Calculated properties

hafnium zirconate (HfZrO₄) in Pc, monoclinic, (001) biaxial strain, ε = -1.5% by GW (G₀W₀@PBEsol) → calculated minimum direct band gap 5.874 eV
palladium diantimonide (PdSb₂) in C2/c, monoclinic, (001) biaxial strain, ε = -1.2% by r²SCAN → calculated minimum direct band gap 0.398 eV
orthorhombic silver aluminum oxide, (010) biaxial strain, ε = -1.2% by LAK → calculated minimum direct band gap 1.773 eV
wurtzite carborundum, (0001) biaxial strain, ε = +3% by HSE06 → calculated minimum direct band gap 4.671 eV [measured: unstrained SiC (3C, F-43m): smallest direct gap 6.0 eV (298 K)]
CaMgZn₄As₄ in P2/m, monoclinic by mBJ → calculated minimum direct band gap 0.940 eV
MgZnSeTe in P3m1, trigonal by GW (G₀W₀@PBE) → calculated minimum direct band gap 2.698 eV
Cs₆OBr₄ in R-3c, rhombohedral by HSE06@PBE → calculated minimum direct band gap 3.307 eV
HfPtS₄ in P2/m, monoclinic, (100) plane strained biaxially by -3.6%, remaining dimensions unchanged by PBE+D3(BJ) → calculated minimum direct band gap 0.712 eV
Ba2TiSnO6 in P4/mmm by PBE0 → calculated minimum direct band gap 4.184 eV
BaAl₂SnO₆ in R32, rhombohedral by r²SCAN → calculated minimum direct band gap 0.867 eV
SMoO₆ in P42₁2, tetragonal by HSE06 → calculated minimum direct band gap 1.130 eV
half-Heusler NbCoSn, (001) biaxial strain, ε = -1.5% by r²SCAN → calculated minimum direct band gap 1.488 eV
GaAl2N3 in P3m1, +2% biaxial strain in the (11-20) plane by HSE06@PBE → calculated minimum direct band gap 3.922 eV [measured: GaAl2N3 (alloy, P63mc): band gap 4.87 eV (film, optical transmittance and reflectance)]
Ge₃Si₃N₈ in Pm, monoclinic, (010) plane strained biaxially by +1.6%, remaining dimensions unchanged by HSE06@PBE → calculated minimum direct band gap 4.482 eV
ScCu₂GaO₄ in P-3m1, trigonal by GW (G₀W₀@PBE) → calculated minimum direct band gap 2.536 eV
Ga₃AlN₄ in Cm, monoclinic, (001) biaxial strain, ε = +1% by HSE06@PBE → calculated minimum direct band gap 3.323 eV [measured: Ga3AlN4 (alloy, P63mc): band gap 3.95 eV (film, 106 nm, 300 K, spectroscopic ellipsometry)]
SrBe₃O₄ in P-62c, hexagonal by HSE06 → calculated minimum direct band gap 5.626 eV
bismuth selenide chloride (BiSeCl) in Pnma, orthorhombic by LDA → calculated minimum direct band gap 1.568 eV
W₃MoO₁₂ in I4mm, tetragonal, ε = -2.4% along [110], all other strain components zero by r²SCAN → calculated minimum direct band gap 0.693 eV
Cs₂AlGaS₄ in C2, monoclinic, (001) biaxial strain, ε = +1.2% by HSE06@PBE → calculated minimum direct band gap 4.260 eV
Ge2HfTiO6 in P4/mmm by PW91 → calculated minimum direct band gap 1.575 eV
normal spinel magnesium aluminum oxide, (001) biaxial strain, ε = -0.5% by HSE06@PBE → calculated minimum direct band gap 7.117 eV
In2Al2PSbAs2 in C2 by PBE → calculated minimum direct band gap 0.549 eV
TlBiCl₄ in Cmmm, orthorhombic by GW (G₀W₀@PBE) → calculated minimum direct band gap 3.084 eV
MoSSe, atomically thin sheet, in-plane strain: +2.4%, biaxial by HSE06@PBE → calculated minimum direct band gap 1.965 eV
rhombohedral germanium monoselenide by GW (G₀W₀@PBE) → calculated minimum direct band gap 0.479 eV [measured: GeSe (Pnma): smallest direct gap 1.15 eV (single crystal, room-temperature absorption)]
HgSbNI₂ in Amm2, orthorhombic by LDA → calculated minimum direct band gap 1.368 eV
HfTi₃O₈ in Cm, monoclinic by PBEsol → calculated minimum direct band gap 2.906 eV
In₂TeSe in R3m, rhombohedral by PBEsol0 → calculated minimum direct band gap 0.923 eV
Si2CO6 in C2, -1% uniaxial strain along [010] by r²SCAN → calculated minimum direct band gap 7.003 eV
Li₂YBiS₄ in C2/m, monoclinic by GW (G₀W₀@PBEsol) → calculated minimum direct band gap 3.309 eV
In₃GaSe₃S in P3m1, trigonal, +6.75% shear, axes [1-100] and [0001] by optB88-vdW → calculated minimum direct band gap 0.481 eV